Formula  Symmetry  Method  Bulk elastic modulus [GPa]  observed
cubic Rb<sub>2</sub>CuScCl<sub>6</sub>  Fm-3m, No. 225  r2SCAN+U+rVV10  39  -
RbCo5S8  C2/m  r²SCAN  85  -
monoclinic BiFeO<sub>3</sub>  Cm, No. 8  r2SCAN+U  78  BiFeO3 (R3c): bulk modulus 100 GPa (powder, synchrotron XRD in a diamond anvil cell at room temperature)
IrBe  P-6m2  r²SCAN  254  -
TaCoCuAl  F-43m  r²SCAN  191  -
tetragonal Y<sub>5</sub>AsTe<sub>4</sub>  I4/mmm, No. 139  r2SCAN+rVV10  67  -
rhombohedral Sr<sub>9</sub>W<sub>4</sub>O<sub>21</sub>  R-3c, No. 167  r²SCAN  84  -
ZnSi2PN5  P21  r²SCAN  162  -